crystal & symmetry & system & functional & remark & volume [Å³ per atom] & experimental value \\
\hline
PAsO4 & Pnma & - & MACE-MPA-0+D3(BJ) (machine-learned potential) & - & 12.9 & volume = 12.71 Å³/atom (diffraction) \\
ordered Sn$_{1.5}$Ge$_{0.5}$C & P6$_3$mc, #186 & -0.75% equibiaxial strain in (0001) & r2SCAN meta-GGA & - & 19.6 & - \\
Ag4ClI3 & P3m1 & - & PET-MAD-S 1.6+D3(BJ) (machine-learned potential) & - & 30.1 & - \\
Mo$_2$W & Fmmm, #69 & - & PET-MAD-S 1.6 (machine-learned potential) & - & 15.9 & - \\
PbZrBa$_2$O$_6$ & P4/mmm, #123 & +1% equibiaxial strain in (110) & DFT (PBE) & - & 15.8 & - \\
ordered Mg$_{0.5}$Zn$_{0.5}$GeO$_3$ & R3, #146 & -2.4% strain applied along the [11$\bar{2}$0] axis & rigid-ion Morse (force field) & - & 9.7 & - \\
Pt5NiSi3 & Amm2 & -2% biaxial strain in the (001) plane & DFT (PBEsol) & - & 13.8 & - \\
rock-salt CaSe & Fm-3m & - & DFT (PBE) & - & 26.4 & - \\
BiHg$_3$ & Fm$\bar{3}$m, #225 & - & DFT (PBE) & - & 27.7 & - \\
ordered Sn$_{0.1}$Ge$_{0.9}$ & R3m, #160 & - & SCAN & - & 24.1 & - \\
indium monoarsenide (InAs) & - & +0.75% strain applied along the [111] axis & GFN1-xTB (tight binding) & - & 28.2 & unstrained InAs (F-43m): volume = 27.79 Å³/atom (diffraction) \\
CuSnO$_2$ & P4mm, #99 & - & vdW-DF & - & 17.2 & - \\
ordered Hf$_{0.5}$Ti$_{0.5}$O$_2$ & Pmmm, #47 & -1.5% strain applied along the [010] axis & PET-OMat-S (machine-learned potential) & - & 11.6 & - \\
HgPt$_5$P & P4/mmm, #123 & +3.6% equibiaxial strain in (001) & DFT (PBE) & - & 16.8 & - \\
ScKO$_2$ & R$\bar{3}$m, #166 & -1.5% strain applied along the [1$\bar{1}$00] axis & PET-MAD-S 1.6 (machine-learned potential) & - & 13.6 & - \\
MnLi$_2$F$_5$ & C2/c, #15 & -1% strain applied along the [010] axis & DFT (PBEsol) & not the ground state & 10.5 & unstrained MnLi2F5 (C2/c): volume = 10.62 Å³/atom (diffraction) \\